Crystal & Space group & System & Method & Result & experiment \\
\hline
InGa3Se3S & P3m1 & neutral S vacancy, 32-atom cell & PBE+D3(BJ) & average outward movement of the atoms coordinating the defect site -0.112 Å; largest host-atom relaxation distance 0.113 Å & - \\
stishovite (silicon dioxide) & P42/mnm & Ge(Si) center, substitution level 1/8 & PBEsol & theoretical width of the largest electronic gap close to EF 4.630 eV; theoretical energy gap between occupied and unoccupied states 4.630 eV & undoped SiO2 (P42/mnm): optical gap 8.75 eV (single crystal, 290 K, optical absorption threshold) \\